Computed values

Formula, Symmetry, Case, Functional, Remark, Result, expt.
orthorhombic AlGaAs2, "Pmn2_1, No. 31", -, MACE-MPA-0+D3(BJ) (machine-learned potential), -, elastic Debye temperature θ_D 332.9 K, -
cubic SrF2, "Fm-3m, No. 225", "(110) in-plane biaxial strain of +2%, no out-of-plane cell relaxation", DFT (PBEsol), -, mean nearest-neighbour distance 2.519 Å; shortest F–neighbor distance in the first coordination shell 2.519 Å; longest center-to-vertex distance in the F coordination polyhedron 2.542 Å, -
hexagonal Be, "P6_3/mmc, No. 194", "(0001) in-plane biaxial strain of +1.6%, no out-of-plane cell relaxation", DFT (PBEsol), -, mean nearest-neighbour distance 2.214 Å; shortest Be–neighbor distance in the first coordination shell 2.214 Å; longest center-to-vertex distance in the Be coordination polyhedron 2.295 Å, -
SnP2S6, -, 2D sheet, hybrid DFT (HSE06), -, EA 4.74 eV, -
greenockite (CdS), -, biaxially strained by +1% in the (0001) plane, Stillinger-Weber (force field), without LO-TO splitting, maximum zone-center phonon frequency (no LO-TO splitting) 378 1/cm, "CdS (F-43m): highest zone-centre phonon = 246 cm⁻¹ (film, 4.1 nm, 100 K, in situ resonant Raman)"
Sn2Ge5Si, Aem2, -, GFN1-xTB (tight binding), -, atomic volume 25.6 A^3/atom, -
trigonal ReSnS2Se2, "P3m1, No. 156", -, r²SCAN+rVV10, -, D(E_F) 0.392 states/eV per atom, -
Cs2SnGeBr6, P4/m, +1.6% biaxial strain in the (100) plane, DFT (PBEsol), -, strain-induced change in total energy 2.094 meV/atom; avg. in-plane stress (+ = tension) 0.608 GPa, -